First-principles data

CsCl-type ScPt / DFT-r2SCAN / cell volume per atom 17.7 Å^3/atom; vs experimental value: volume = 17.48 Å³/atom (diffraction)
NbVO4F2 (space group P1) / r²SCAN+rVV10 / cell volume per atom 12.6 Å^3/atom
GeTa2Te6 (space group #12), no spin / r²SCAN+rVV10 / cell volume per atom 27.0 Å^3/atom
SrHgSb2O7 (space group #74) / DFT-HSE06 / cell volume per atom 13.1 Å^3/atom
FeSnSe2O6 (space group #2) / r²SCAN+U+rVV10 / cell volume per atom 14.2 Å^3/atom
BiSi2O4 (space group #2) / r²SCAN+rVV10 / cell volume per atom 17.7 Å^3/atom
Sc2S9 (space group C2/c) / r²SCAN+rVV10 / cell volume per atom 23.2 Å^3/atom
LaCuO3 (space group #221) / DFT-HSE06 / cell volume per atom 11.3 Å^3/atom; vs experimental value: LaCuO3 (P4/mmm): volume = 11.59 Å³/atom (diffraction)
NiAs-type CoSb (space group P63/mmc) / DFT-r2SCAN / cell volume per atom 16.7 Å^3/atom; vs experimental value: volume = 16.79 Å³/atom (diffraction)
Mn3FeNi4 (space group I4/mmm) / DFT-r2SCAN / cell volume per atom 12.2 Å^3/atom
spinel MnO2 / r²SCAN+U / cell volume per atom 10.9 Å^3/atom; vs experimental value: MnO2 (P42/mnm): volume = 9.25 Å³/atom (diffraction)
BaSe2S (space group #113) / r²SCAN+rVV10 / cell volume per atom 27.4 Å^3/atom